First-principles data

According to DFT-LDA, a neutral P vacancy in K3P (space group P63/mmc) (24-atom cell) (remark: doubtful) has a net spin moment of the cell of 0.179 μB and a largest spin moment on one atom of 0.003 μB.
As measured, bulk MgF2 (P42/mnm) has an optical gap of 11.8 eV (single crystal, approximate one-photon absorption edge). According to HSE06@PBE, the (110) facet of tetragonal magnesium fluoride (6.5 Å film) has a calculated smallest direct gap of 8.329 eV.
At the WC level, the (11-20) facet of GaAlNP (space group R3m) (3.5 Å film) shows a calculated smallest direct gap of 2.627 eV.
According to WC, a Pb substitutional on In (Pb_In) in Ti2InN MAX phase (1 in 8) has a density of states within about 0.4 eV of the Fermi level of 0.536 states/eV per atom.
At the optB88-vdW level, the (110) facet of TiMoN (space group I4_1md) (7.4 Å film) shows a work function of 3.74 eV.
Measurements on ZrTiTe4 (P2/m) find c = 6.55 Å (X-ray diffraction, on the paper's own axes). At the PBE+D3(BJ) level, ZrTiTe4 (space group P2/m) shows a lattice constant a of 6.444 Å, a lattice constant b of 3.784 Å, a lattice constant c of 6.596 Å, a density of 6.705 g/cm³, a mean distance to the nearest neighbour of 2.792 Å and a β of the conventional cell of 90.18 °.
According to PBE+D3(BJ), Bi substituting for S (next to 3 Nb) in NbWS4 (space group P-6m2) (1 in 16) has a lattice constant a of 3.188 Å, a lattice constant c of 12.61 Å, a mean distance from the doped site to its 3 nearest neighbours of 3.029 Å and a change in volume per atom of 2.873 %.
In the lab, LiBeP (P4/nmm) shows a volume of 13.15 Å³/atom (diffraction). At the DFT (PBE) level, LiBeP (space group P4/nmm) shows a volume of 13.1 Å³/atom.
At the DFT-LDA level, a (001) film of tungsten (W) (about 14 Å thick, with Au for the outermost W) shows a mean distance to the nearest neighbour of 2.714 Å, a height between the outermost atoms of 12.59 Å and a distance from a replaced site to the nearest atom of the rest of the film of 2.798 Å.
According to r2SCAN meta-GGA, the neutral H interstitial (H_i) in TiNbB2 (space group Amm2) (28-atom cell) has a largest shift of a host atom of 0.047 Å.
At the RPBE level, a N substitutional on O (N_O) (site 1 of 2) in H-lanthanum borate (1 in 18) (remark: doubtful: it includes the strain energy of another functional's geometry) shows a substitution energy of 4.88 eV.
According to DFT (PBEsol), the (11-20) facet of VNbCN (space group P3m1) (7.2 Å film) has a mean distance to the nearest neighbour of 2.009 Å, a distance between the film's outermost nuclei of 5.765 Å and a shortest distance between two atoms of 1.874 Å.
According to DFT (PBE), a sheet of Bi2Sb2Se3Te3 has an electron affinity of 4.87 eV.
According to DFT (PBEsol), a (0001) film of tantalum digermanide (TaGe2) (about 9 Å thick, with As for the outermost Ge) has a density of states within about 0.2 eV of the Fermi level of 0.423 states/eV per atom.
According to DFT (PBEsol), NbCo2SbS2 (space group Pmn2_1) has a lattice constant a of 3.625 Å, a lattice constant b of 9.300 Å and a lattice constant c of 5.657 Å.
At the DFT (PBEsol) level, the (11-20) facet of α-calcium digermanide (6.0 Å film) shows a mean distance to the nearest neighbour of 2.633 Å, a distance between the film's outermost nuclei of 4.456 Å and a shortest distance between two atoms of 2.464 Å.